First-principles data

GGA-PBE run on CsCl-type CoAl, -0.5% biaxial strain in the (110) plane (remark: without LO-TO splitting) finished: maximum zone-center phonon frequency (no LO-TO splitting) = 336 cm⁻¹
PET-MAD-S 1.6 (machine-learned potential) run on La2ScAlO6 (lanthanum scandium aluminum oxide) [P4/mmm, No. 123] (remark: without LO-TO splitting) finished: maximum zone-center phonon frequency (no LO-TO splitting) = 734 cm⁻¹
GGA-PBE run on Ca2ZrSnO6 (calcium zirconium tin oxide) [P4/mmm, No. 123] (remark: without LO-TO splitting) finished: maximum zone-center phonon frequency (no LO-TO splitting) = 789 cm⁻¹
GGA-PBEsol run on CSiO4 [F-43m, No. 216] (remark: without LO-TO splitting) finished: maximum zone-center phonon frequency (no LO-TO splitting) = 1304 cm⁻¹
GGA-PBEsol run on Al4PAsSb2 [Cm, No. 8], +2% biaxial strain in the (100) plane, other dimensions held (remark: without LO-TO splitting) finished: maximum zone-center phonon frequency (no LO-TO splitting) = 393 cm⁻¹
SevenNet-l3i5 (machine-learned potential) run on Sn2BiTaO6 (tin bismuth tantalum oxide) [Fm-3m, No. 225] (remark: without LO-TO splitting) finished: maximum zone-center phonon frequency (no LO-TO splitting) = 798 cm⁻¹
GGA-PBE run on PbHgSeTe [R3m, No. 160] (remark: without LO-TO splitting) finished: maximum zone-center phonon frequency (no LO-TO splitting) = 136 cm⁻¹
GGA-PBEsol run on O2-LiCoO2, -2.25% biaxial strain in the (0001) plane (remark: without LO-TO splitting) finished: maximum zone-center phonon frequency (no LO-TO splitting) = 653 cm⁻¹; vs lab value: unstrained LiCoO2 (rhombohedral layered, R-3m): highest zone-centre phonon = 595 cm⁻¹ (Raman spectroscopy)
GGA-PBEsol run on K2PtH4 [I4/mmm], -2.4% uniaxial strain along [100], other dimensions held (remark: without LO-TO splitting) finished: maximum zone-center phonon frequency (no LO-TO splitting) = 2062 cm⁻¹
r²SCAN run on half-Heusler MgPtSb (remark: without LO-TO splitting) finished: maximum zone-center phonon frequency (no LO-TO splitting) = 239 cm⁻¹
r²SCAN run on SrTiO3 (strontium titanium oxide) [Amm2, No. 38], -0.8% uniaxial strain along [100] (remark: without LO-TO splitting) finished: maximum zone-center phonon frequency (no LO-TO splitting) = 553 cm⁻¹; vs lab value: unstrained SrTiO3 (cubic perovskite, Pm-3m): highest zone-centre phonon = 546 cm⁻¹ (earlier experimental reports)
GGA-PBEsol run on Cu2GaAlO4 (copper gallium aluminum oxide) [P-3m1, No. 164] (remark: without LO-TO splitting) finished: maximum zone-center phonon frequency (no LO-TO splitting) = 775 cm⁻¹
rev-vdW-DF2 run on CdI2-type PtSe2, -4.5% biaxial strain in the (0001) plane, other dimensions held (remark: without LO-TO splitting) finished: maximum zone-center phonon frequency (no LO-TO splitting) = 231 cm⁻¹
rigid-ion Morse (force field) run on rutile GeO2, +2.25% shear strain between [100] and [001] (remark: without LO-TO splitting) finished: maximum zone-center phonon frequency (no LO-TO splitting) = 975 cm⁻¹; vs lab value: unstrained GeO2 (rutile-type, P42/mnm): highest zone-centre phonon = 873 cm⁻¹ (300 K, micro-Raman spectroscopy)
GFN1-xTB (tight binding) run on SnSi7 [Pmm2], on the lattice of GeSi7 (remark: without LO-TO splitting) finished: maximum zone-center phonon frequency (no LO-TO splitting) = 492 cm⁻¹
Tersoff (force field) run on GeSi9 [I-4, No. 82] (remark: without LO-TO splitting) finished: maximum zone-center phonon frequency (no LO-TO splitting) = 532 cm⁻¹